First-principles data

* 6H-SiC (P63mc), +3% biaxial strain in the (11-20) plane, other dimensions held: DFT-r2SCAN (remark: without LO-TO splitting) highest phonon wavenumber at q = 0 (without LO–TO splitting) 885 cm⁻¹ [experiment: unstrained SiC (3-layer polytype, F-43m): highest zone-centre phonon = 795 cm⁻¹ (Raman)]
* CdO (R3m), -2% uniaxial strain along [0001]: DFT-PBEsol (remark: without LO-TO splitting) highest phonon wavenumber at q = 0 (without LO–TO splitting) 440 cm⁻¹ [experiment: unstrained CdO (rocksalt, Fm-3m): highest zone-centre phonon = 262 cm⁻¹ (infrared measurements)]